DFT results

SOF₂ (thionyl difluoride) (P2₁/c, monoclinic)
functional: r2SCAN+rVV10
modulus of rigidity (G): 6 GPa
elastic modulus: 15 GPa

V₈GaC₄ (C2/m, monoclinic)
functional: r2SCAN
E_f: -0.54 eV per atom

2H-tungsten(IV) telluride
functional: r2SCAN+D4
D_calc: 9.38 g cm⁻³
energy above the convex hull of competing phases: 31 meV per atom
expt.: WTe2 (orthorhombic, Pmn21): density = 9.49 g/cm³

Y₈C₃O₂ (C2/m, monoclinic)
functional: r2SCAN+rVV10
D_calc: 5.08 g cm⁻³
energy above the convex hull of competing phases: 35 meV per atom
atomisation energy per atom: 6.19 eV per atom
Fermi-level density of states: 0.47 per eV per atom

α-bismuth orthoniobate
functional: HSE06
net magnetic moment μ: 0.00 μB/atom

cubic zirconium pyrovanadate (Pa3̄, cubic)
functional: r2SCAN
modulus of rigidity (G): 32 GPa
elastic modulus: 84 GPa

Mg₂HgSe₃ (Cmc2₁, orthorhombic)
functional: r2SCAN
r2SCAN electronic dielectric constant: 5.51

Bi₂In₂Se₅ (P3̄m1, trigonal), temperature: 300
functional: Boltzmann equation in PET-MAD, on a structure that the potential relaxed and DFT didn't
mean lattice thermal conductivity κ_L at 300 K (BTE, machine learning potential): 3.15 W/m-K
lattice thermal conductivity along the most conductive direction at 300 K from the Boltzmann transport equation with a machine-learned potential: 4.51 W/m-K
LTC in the most thermally resistive direction at 300 K from the phonon Boltzmann equation with MLIP force constants: 0.44 W/m-K
anisotropy factor κ_lat(max)/κ_lat(min) at T = 300 K from the BTE with MLIP force constants: 10.26
isotropic average of κ_l at 300 K in the absence of isotopic disorder (MLFF-based Boltzmann transport calculation): 3.20 W/m-K
average phonon linewidth-to-frequency ratio at 300 K from the Boltzmann transport equation with a machine-learned interatomic potential: 2.35 %

LiNdTi2O6 (Pmc21)
functional: r2SCAN
E_f: -3.35 eV per atom

Y2Ir2Al (Immm), (001) surface
functional: r2SCAN
E_surf: 1.27 J m⁻²

Sr₃Sn₄Bi (I4/mcm, tetragonal)
functional: r2SCAN+rVV10
net magnetic moment μ: 0.00 μB/atom

Ca₂Mg(CO₃)₃ (P31c, trigonal), (101̄0) face
functional: band alignment in G0W0 (on r2SCAN's bands)
ionisation potential of the most stable crystal face from one-shot GW: 8.22 eV
G0W0 electron affinity of the most stable surface: -0.33 eV

cubic double perovskite Cs₂AgAlBr₆
functional: HSEsol
E_f: -1.40 eV per atom

C₄O₂N₁₀ (P2₁/c, monoclinic)
functional: r2SCAN+rVV10
modulus of rigidity (G): 4 GPa
elastic modulus: 10 GPa

LiBeN (P2₁/c, monoclinic)
functional: r2SCAN+rVV10
B_0: 101 GPa

ErNiO3 (Pnma), (11-3) surface
functional: r2SCAN
E_ad of H using r²SCAN: -2.421 eV

ScAg₂ (I4/mmm, tetragonal)
functional: r2SCAN+rVV10
net magnetic moment μ: 0.00 μB/atom

K₂B₂Se₇ (C2/c, monoclinic)
functional: r2SCAN
average volume per atom: 26.9 Å^3/atom
expt.: volume = 25.83 Å³/atom (diffraction)

PrCuSn (P63mc)
functional: r2SCAN
D_calc: 7.53 g cm⁻³
energy above the convex hull of competing phases: -40 meV per atom
Fermi-level density of states: 0.17 per eV per atom

Ni₇AlS₁₆ (R3̄, rhombohedral)
functional: r2SCAN
D_calc: 4.24 g cm⁻³
energy above the convex hull of competing phases: 45 meV per atom
atomisation energy per atom: 3.94 eV per atom

K₂(N₃)Br (P4/mbm, tetragonal), (100) face
functional: r2SCAN
E_surf: 0.23 J m⁻²

Li3CuO3 (P42/mnm)
functional: HSE06
calculated minimum direct band gap: 3.08 eV

Cu2InBSe4 (I-4), (101) surface
functional: HSE06, as a correction to r2SCAN+rVV10
HSE06 depth of the valence band maximum below the vacuum level: 5.69 eV
HSE06 electron affinity: 3.93 eV

Lu₁₇PtAl₆O₃₆ (P1, triclinic)
functional: r2SCAN
calculated band-gap energy: 1.38 eV